First-principles data

crystal  symmetry  lab value  functional  result
Ba3FeTe4Br  I4/mcm  -  PBE  calculated least direct gap 0.53 eV
Sr4P2Te  R-3m  -  HSE06  calculated least direct gap 2.52 eV; density 3.80 g/cm³; energy above competing phases 18 meV/atom
BaSc2Ac2O7  I4/mmm  -  PBE  calculated least direct gap 3.52 eV
Ca2In2Te3  R-3m  -  HSE06  calculated least direct gap 1.28 eV
Li6NI3  I4/m  -  HSE06  calculated least direct gap 3.73 eV
KCuFe2O4  P-3m1  -  r²SCAN+U  calculated least direct gap 1.03 eV
K10Pd5Cl24  P4mm  -  HSEsol  calculated least direct gap 1.74 eV; density 2.76 g/cm³; energy above competing phases 7 meV/atom
PdSeS  P21  PdSeS (alloy, Pbca): band gap = 0.65 eV  HSE06  calculated least direct gap 1.44 eV
Ti2(CN2)N2  P-3m1  -  HSE06  calculated least direct gap 2.63 eV
Tl3PbF5  P4/nmm  -  HSE06  calculated least direct gap 3.88 eV
Li2MgHfO4  I-4m2  -  HSE06  calculated least direct gap 5.45 eV
NaNpO2(CO3)  Pmn21  -  r2SCAN  calculated least direct gap 1.74 eV